- tetragonal Co$_2$NiTa (space group P4/mmm): r²SCAN ΔH$_f$ -0.2 eV atom⁻¹
- tetragonal GaInTe$_5$ (space group I$\bar{4}$): r²SCAN+rVV10 ΔH$_f$ -0.3 eV atom⁻¹
- rhombohedral F$_6$KSb (space group R$\bar{3}$): r²SCAN ΔH$_f$ -2.8 eV atom⁻¹
- orthorhombic Bi$_4$NaTh (space group Cmcm): r²SCAN+rVV10 ΔH$_f$ -0.4 eV atom⁻¹
- LaSF (space group P4/nmm): r²SCAN+D4 ΔH$_f$ -3.5 eV atom⁻¹
- orthorhombic AsCu$_3$S$_4$: r²SCAN ΔH$_f$ -0.3 eV atom⁻¹; vs measured: formation enthalpy = -172.2 kJ/mol (powder, 298 K, EMF)
- NaScGe2O6 (space group C2/c): r²SCAN ΔH$_f$ -2.4 eV atom⁻¹
- wurtzite AlAs (space group P6$_3$mc): HSE06+D3 ΔH$_f$ -0.5 eV atom⁻¹; vs measured: AlAs (F-43m): formation enthalpy = -27 kcal/mol
- orthorhombic PtSr$_2$ (space group Pnma): r²SCAN ΔH$_f$ -0.7 eV atom⁻¹
- orthorhombic BiCaLi (space group Pnma): r²SCAN ΔH$_f$ -1.0 eV atom⁻¹
- RbNa2Ag3Sb2 (space group R-3m): r²SCAN+rVV10 ΔH$_f$ -0.4 eV atom⁻¹
- tetragonal Ge$_2$OSe$_6$Sr$_2$Zn (space group P$\bar{4}$2$_1$m): r²SCAN ΔH$_f$ -1.3 eV atom⁻¹
- orthorhombic CdO$_4$Se (space group Cmcm): r²SCAN ΔH$_f$ -1.0 eV atom⁻¹; vs measured: CdO4Se (phase not stated): formation enthalpy = -151.3 kcal/mol, or -1.094 eV/atom (298 K)
- tetragonal Li$_3$S$_4$V (space group I$\bar{4}$2m): r²SCAN+rVV10 ΔH$_f$ -1.2 eV atom⁻¹
- trigonal BIrSr$_2$ (space group P$\bar{3}$m1): r²SCAN ΔH$_f$ -0.4 eV atom⁻¹
- CuKrI (space group P4/nmm): r²SCAN+D4 ΔH$_f$ -0.1 eV atom⁻¹
- Cu2ZnO4 (space group I41/amd): r²SCAN ΔH$_f$ -0.9 eV atom⁻¹
- rhombohedral As$_4$BaCe$_2$Na$_2$ (space group R$\bar{3}$m): r²SCAN+rVV10 ΔH$_f$ -1.2 eV atom⁻¹
- tetragonal AuTl (space group P4/nmm): r²SCAN ΔH$_f$ 0.0 eV atom⁻¹
- orthorhombic CsGeNi (space group Pnma): r²SCAN ΔH$_f$ -0.1 eV atom⁻¹
- Sc2Ni2Sn (space group P4/mbm): r²SCAN ΔH$_f$ -0.6 eV atom⁻¹
- Pd8SbP (space group P-4): r²SCAN ΔH$_f$ -0.3 eV atom⁻¹
- cubic As$_8$BeGa$_6$Zn (space group F$\bar{4}$3m): r²SCAN ΔH$_f$ -0.3 eV atom⁻¹
- cubic CaLuPt$_2$ (space group Fm$\bar{3}$m): r²SCAN ΔH$_f$ -1.1 eV atom⁻¹